## NbMoS4 (P-3m1), +1.6% biaxial strain in the (0001) plane
r2SCAN+D3(BJ) results
out-of-plane strain normal to (0001): -0.517 %

## Heusler InAg$_2$Li (#225), +1% [111] uniaxial strain
DFT (r2SCAN) results
density of states within about 0.2 eV of the Fermi energy: 0.268 states/eV per atom
avg. Fermi velocity v$_F$: 12.89 10⁵ m/s
strain-induced change in total energy: 0.512 meV atom⁻¹
uniaxial tensile stress (negative in compression): 1.083 GPa

## FeCo (#187)
MEAM (force field) results
cell volume per atom: 11 Å^3/atom
expt.: FeCo (Pm-3m): volume = 11.66 Å³/atom (diffraction)

## ordered PdSe$_{0.75}$S$_{1.25}$ (#146), +0.8% equibiaxial strain in (0001)
DFT-PBE results
density of states within about 0.4 eV of the Fermi energy: 0.601 states/eV per atom
strain-induced change in total energy: 0.895 meV atom⁻¹
mean in-plane stress σ$_∥$ (positive = tensile): 0.934 GPa

## rhombohedral GeSe, +1% equibiaxial strain in (0001)
DFT-PBEsol results
computed energy gap: 0.3 eV
expt.: unstrained GeSe (orthorhombic, Pnma): band gap = 1.16 eV

## Co4GeSi3 (R3), +1% uniaxial strain along [0001]
GFN1-xTB (tight binding) results
wavenumber of the lowest-lying optical phonon at the Brillouin zone centre (negative if imaginary): 143.5 1/cm

## ZnSiO3 (Ibam)
HSE03 results
computed energy gap: 5.0 eV

## MoS$_2$, 2D form, uniaxial ε = +0.5% along the shortest lattice translation
PBE0@PBE results
computed minimum direct energy gap: 2.807 eV